Calculated properties

Al6Be2O11 in P-1 | DFT-r2SCAN | cell volume per atom 8.3 Å3/atom
lutetium scandium oxide in P63cm | DFT-r2SCAN | ρ 6.89 g/cm3 | formation energy ΔEcp relative to the most competing phases 45 meV/atom | cohesive energy Ec 7.19 eV per atom
CuS2 in Pa-3 | r2SCAN+rVV10 | shear elastic modulus 41 GPa | Young's modulus 106 GPa
CoF3 in Pnma | r2SCAN+U | cell volume per atom 12.3 Å3/atom; vs measured: CoF3 (R-3c): volume = 12.09 Å³/atom (diffraction)
Mn3N4 in P-3m1 | DFT-HSE06 | calculated VBM–CBM gap 0.00 eV
Y2BF9 in P21/m | r2SCAN+rVV10 | ρ 3.98 g/cm3 | formation energy ΔEcp relative to the most competing phases 81 meV/atom | cohesive energy Ec 5.87 eV per atom
ordered NiGe0.5Si0.5 in P21/m | DFT-r2SCAN | calculated VBM–CBM gap 0.00 eV
Cu3Be2O5 in Pmmm | r2SCAN+U | shear elastic modulus 48 GPa | Young's modulus 134 GPa